DFT results

With r²SCAN+rVV10, we obtain for Rb3AcTh2Te6 in #12 a volume of 39 Å³/atom.
Calculations on Mg2Ag4In3 in #166 with DFT-r2SCAN yield a volume of 20 Å³/atom.
With r²SCAN+U, we obtain for Sr2FeNbO6 in I4/m a volume of 13 Å³/atom.
With DFT-r2SCAN, we obtain for SrSmAlO4 in I4mm a volume of 12 Å³/atom.
Calculations on Au3Zn2In2 in #12 with DFT-r2SCAN yield a volume of 19 Å³/atom.
Calculations on AgInGeS3 in #63 with DFT-r2SCAN yield a volume of 22 Å³/atom.
With DFT-r2SCAN, we obtain for TaFePt2 in #123 a volume of 15 Å³/atom.
Calculations on Eu2SnBr6 in R-3m with r²SCAN+rVV10 yield a volume of 35 Å³/atom.
With r²SCAN+rVV10, we obtain for KNaCdSnS4 in I-4 a volume of 26 Å³/atom.
With DFT-r2SCAN, we obtain for La2RuRhP2O2 in #115 a volume of 17 Å³/atom.
Calculations on GdMnGe in #62 with DFT-r2SCAN yield a volume of 20 Å³/atom. Experiment gives it a volume of 20.21 Å³/atom (diffraction).
With r²SCAN+rVV10, we obtain for Rb4YNp3Se8 in #166 a volume of 32 Å³/atom.
Calculations on Y2PdAg6 in #12 with DFT-r2SCAN yield a volume of 19 Å³/atom.
With DFT-r2SCAN, we obtain for RhPtSn2 in #26 a volume of 19 Å³/atom.
Calculations on Sc2Mg2Rh in #139 with DFT-r2SCAN yield a volume of 21 Å³/atom.
Calculations on Hf4Ti2Al3C3 in #15 with DFT-r2SCAN yield a volume of 16 Å³/atom.
Calculations on beta-Cu2P2O7 in #12 with r²SCAN+U yield a volume of 11 Å³/atom. As measured, it has a volume of 10.91 Å³/atom (diffraction).
With DFT-r2SCAN, we obtain for Ca2FeIr3Ga4 in P-4m2 a volume of 18 Å³/atom.
Calculations on AgAuBi in #129 with DFT-r2SCAN yield a volume of 22 Å³/atom.
Calculations on MgInPuCl6 in #163 with r²SCAN+rVV10 yield a volume of 30 Å³/atom.
With r²SCAN+rVV10, we obtain for C16H14Cu2I2S2 in P-1 a volume of 12 Å³/atom.
Calculations on Zr3Se4 in #176 with r²SCAN+rVV10 yield a volume of 25 Å³/atom.
Calculations on KRhPaS3 in #63 with DFT-r2SCAN yield a volume of 23 Å³/atom.
Calculations on NiFe2V3(PO4)6 in #1 with r²SCAN+U yield a volume of 12 Å³/atom.